Computed values

compound	symmetry	theory	volume per atom [Å³/atom]	experiment
RhCr₃V₄	P4/mmm	r2SCAN meta-GGA	12.9	-
ScAl3	R-3m	r2SCAN meta-GGA	17.1	-
ZrPr₃Rb₃S₈	R3̄m	r2SCAN+rVV10	30.2	-
In₃Co₂Ca	Cmcm	r2SCAN meta-GGA	20.2	-
TiZrMg	P4/nmm	r2SCAN meta-GGA	20.9	-
Au₄AgSc₅	P4/mmm	r2SCAN meta-GGA	19.5	-
MgNb5Ru6	Immm	r2SCAN meta-GGA	15.5	-
Al₅PdSr	P4/mmm	r2SCAN meta-GGA	19.5	-
ZrScY₂O	P4/mmm	r2SCAN meta-GGA	21.8	-
RhNiCaP₂	I4/mmm	r2SCAN meta-GGA	15.0	-
Pa₂TlLi₃Se₆	C2/m	r2SCAN+rVV10	25.8	-
Rb₂GeTeO₆	R3	r2SCAN meta-GGA	15.5	-
InNa₃K₂O₄	Pnnm	r2SCAN meta-GGA	16.5	volume 16.69 Å³/atom (diffraction)
InRhTm	P6̄2m	r2SCAN meta-GGA	20.4	volume 20.44 Å³/atom (diffraction)
TiNiCuAl	F-43m	r2SCAN meta-GGA	12.9	-
Rh₄Mn₃Si	I4/mmm	r2SCAN meta-GGA	13.5	-
Rh₃Ba₄C₅	C2/m	r2SCAN meta-GGA	21.3	-
AuNiTa	Imm2	r2SCAN meta-GGA	15.0	-
Ni₅LaAs₂	Immm	r2SCAN meta-GGA	14.6	-
CaLa2YBi4	P2/m	r2SCAN+rVV10	34.4	-
KSb	P2₁/c	r2SCAN+rVV10	37.5	volume 37.39 Å³/atom (diffraction)
RhMn₂Sr₃O₉	P3̄m1	r2SCAN+U	11.5	-
Sn₄Zn₃ScBa₂	P4̄m2	r2SCAN meta-GGA	26.9	-
hexagonal CsMgPO₄·6H₂O	-	r2SCAN+rVV10	9.6	volume 9.78 Å³/atom (293 K, diffraction)